{"compound": "high tridymite (SiO2)", "method": "revPBE+D3(BJ)", "E_form [eV atom⁻¹]": -2.66, "measured": "SiO2 (low quartz, P3121): formation enthalpy = -910.86 kJ/mol (298.15 K, fluorine combustion calorimetry)"}
{"compound": "Pb3SiGe2Cl18", "space_group": "R32", "method": "PBE+D3(BJ)", "E_form [eV atom⁻¹]": -1.04}
{"compound": "trigonal GeSi5", "space_group": "P3m1", "method": "PW91", "remark": "doubtful: it includes the strain energy of another functional's geometry", "E_form [eV atom⁻¹]": 0.01}
{"compound": "monoclinic Ta2NbVO10", "space_group": "Pm", "method": "DFT (r2SCAN)", "E_form [eV atom⁻¹]": -2.85}
{"compound": "monoclinic ordered Al0.6Ga0.4As0.2Sb0.8", "space_group": "Cm", "method": "PET-OMAD-S (machine-learned potential)", "E_form [eV atom⁻¹]": -0.16}
{"compound": "InSbSeTe2", "space_group": "R3m", "method": "MACE-MPA-0+D3(BJ) (machine-learned potential)", "E_form [eV atom⁻¹]": -0.28}
{"compound": "trigonal TiPd2Te4Se2", "space_group": "P3m1", "system": "2D form, 1 monolayer", "method": "DFT-PBE", "remark": "doubtful: it includes the strain energy of another functional's geometry", "E_form [eV atom⁻¹]": -0.37}
{"compound": "trigonal ordered Ga0.5Al0.5Sb0.25As0.75", "space_group": "P3m1", "method": "DFT-PBEsol", "E_form [eV atom⁻¹]": -0.28}
{"compound": "orthorhombic ordered Cd0.75Zn0.25S", "space_group": "Pmm2", "method": "DFT-PBE", "E_form [eV atom⁻¹]": -0.69}
{"compound": "beta-CsCrCl3", "method": "vdW-DF", "remark": "not the ground state; doubtful: it includes the strain energy of another functional's geometry", "E_form [eV atom⁻¹]": -1.75}
{"compound": "ordered As2Se0.5S2.5", "system": "2D form", "method": "MACE-MPA-0 (machine-learned potential)", "E_form [eV atom⁻¹]": -0.13}
{"compound": "BaSrTa2N2O4", "space_group": "I-42m", "method": "DFT-PBEsol", "E_form [eV atom⁻¹]": -2.44}
{"compound": "orthorhombic Hf3Ge3N8", "space_group": "Imm2", "method": "MACE-MPA-0 (machine-learned potential)", "E_form [eV atom⁻¹]": -0.72}
{"compound": "orthorhombic YbSi", "space_group": "Cmcm", "method": "DFT (r2SCAN)", "E_form [eV atom⁻¹]": -0.69, "measured": "formation enthalpy = -102.2 kJ/mol (298 K, Knudsen effusion mass spectrometry and weight loss)"}
{"compound": "tetragonal ordered Sn0.625Ge0.125Si0.25", "space_group": "I-42m", "method": "DFT (r2SCAN)", "E_form [eV atom⁻¹]": 0.10}
{"compound": "tetragonal In3P2Sb", "space_group": "I-4m2", "method": "DFT-PBEsol", "E_form [eV atom⁻¹]": -0.14}
{"compound": "trigonal NiTeSe", "space_group": "P3m1", "method": "revPBE", "E_form [eV atom⁻¹]": -0.14}
{"compound": "monoclinic Sb4As3Br3", "space_group": "C2/m", "method": "r2SCAN+D3(BJ)", "remark": "doubtful: it includes the strain energy of another functional's geometry", "E_form [eV atom⁻¹]": -0.22}
{"compound": "monoclinic ordered Ge0.8Si0.2", "space_group": "C2/m", "method": "PET-OMat-S (machine-learned potential)", "E_form [eV atom⁻¹]": 0.01}
{"compound": "cubic ordered AgBr0.75Cl0.25", "space_group": "P-43m", "method": "PET-MAD-S 1.6 (machine-learned potential)", "E_form [eV atom⁻¹]": -0.53}
{"compound": "monoclinic MoReS4", "space_group": "Cm", "method": "PBE+D3(BJ)", "E_form [eV atom⁻¹]": -0.72}
{"compound": "monoclinic In3GaAl2As2Sb4", "space_group": "C2", "method": "DFT (LDA)", "remark": "doubtful: it includes the strain energy of another functional's geometry", "E_form [eV atom⁻¹]": 0.02}
{"compound": "tetragonal SrScSi4", "space_group": "I-4m2", "method": "PET-OMat-S (machine-learned potential)", "E_form [eV atom⁻¹]": -0.29}
{"compound": "tetragonal LaCuOSe", "space_group": "P4/nmm", "method": "MACE-MPA-0 (machine-learned potential)", "E_form [eV atom⁻¹]": -2.10}
{"compound": "monoclinic Sb2PS2", "space_group": "C2/m", "method": "DFT-PBEsol", "E_form [eV atom⁻¹]": -0.18}
{"compound": "monoclinic SnPtS2Se2", "space_group": "C2/m", "method": "DFT-PBE", "remark": "doubtful: it includes the strain energy of another functional's geometry", "E_form [eV atom⁻¹]": -0.37}
{"compound": "orthorhombic Ga2AlSbAs2", "space_group": "Imm2", "method": "DFT-PBEsol", "E_form [eV atom⁻¹]": -0.24}
{"compound": "monoclinic ordered MoSSe0.5Te0.5", "space_group": "Pm", "method": "SevenNet-0+D3(BJ) (machine-learned potential)", "E_form [eV atom⁻¹]": -0.77}
{"compound": "tetragonal ordered ZnS0.8Te0.2", "space_group": "I-4m2", "method": "PET-OMat-S (machine-learned potential)", "E_form [eV atom⁻¹]": -0.71}
{"compound": "chalcopyrite CuGaSe2", "space_group": "I-42d", "method": "PET-OMat-S (machine-learned potential)", "E_form [eV atom⁻¹]": -0.47, "measured": "formation enthalpy = -316.6 kJ/mol, or -0.8203 eV/atom"}
{"compound": "WMoTe4", "space_group": "Pm", "system": "sheet, 1 layer", "method": "DFT-PBE", "remark": "doubtful: it includes the strain energy of another functional's geometry", "E_form [eV atom⁻¹]": -0.18}
{"compound": "hexagonal FeRhSi", "space_group": "P-62m", "method": "DFT-PBEsol", "E_form [eV atom⁻¹]": -0.47}